First-principles data

When FeAg2ZnO4 [#10] (moments aligned in the same direction) is calculated with DFT (PBEsol), the volume per atom is 11.6 Å³/atom.
We ran DFT (PBEsol) on BeMg2Te3 [#36] and found that its volume per atom is 29.2 Å³/atom.
When PbHfS3 [#161] ((0001) plane strained biaxially by -0.8%) is calculated with PET-OMat-S (machine-learned potential), the volume per atom is 24.2 Å³/atom. Measurements on unstrained PbHfS3 (Pnma) find a volume of 23.40 Å³/atom (diffraction).
We ran r2SCAN meta-GGA on LuMn2Sn2 [#139] (remark: not the ground state) and found that its volume per atom is 22.0 Å³/atom.
When cubic perovskite TlNiF3 [Pm-3m] (+1% biaxial strain in the (110) plane) is calculated with MACE-MPA-0 (machine-learned potential), the volume per atom is 14.4 Å³/atom.
When 1T-SnSe2 [P-3m1] is calculated with r2SCAN+rVV10, the volume per atom is 26.3 Å³/atom. Experiment gives SnSe2 (P-3m1) a volume of 25.73 Å³/atom (diffraction).
When CoSb2-type IrN2 (under uniaxial strain of +0.5% in the [010] direction) is calculated with r2SCAN meta-GGA, the volume per atom is 9.3 Å³/atom.
We ran PET-OMAD-S (machine-learned potential) on CdZrO3 [Pnma] (at 20 GPa) and found that its volume per atom is 11.4 Å³/atom.
We ran TM on La3RhSe2 [#139] and found that its volume per atom is 27.5 Å³/atom.
When CrFePt2 [#51] is calculated with PET-OMat-S (machine-learned potential), the volume per atom is 13.3 Å³/atom.
When W2Ru5Co [Amm2] is calculated with r2SCAN+rVV10, the volume per atom is 13.5 Å³/atom.
We ran r2SCAN meta-GGA on tetragonal BaTiO3 and found that its volume per atom is 13.0 Å³/atom. Measurements on it find a volume of 12.86 Å³/atom (diffraction).
We ran DFT (PBEsol) on NiCu2Sn4 [#166] and found that its volume per atom is 19.1 Å³/atom.
When PbMgSSe [#166] is calculated with PET-MAD-S 1.6 (machine-learned potential), the volume per atom is 23.4 Å³/atom.
We ran PET-OMat-S (machine-learned potential) on Cr3SnO8 [#3] and found that its volume per atom is 10.6 Å³/atom.
We ran r2SCAN meta-GGA on Ti6CSe2 [C2/m] (-1.2% biaxial strain in the (001) plane) and found that its volume per atom is 14.7 Å³/atom.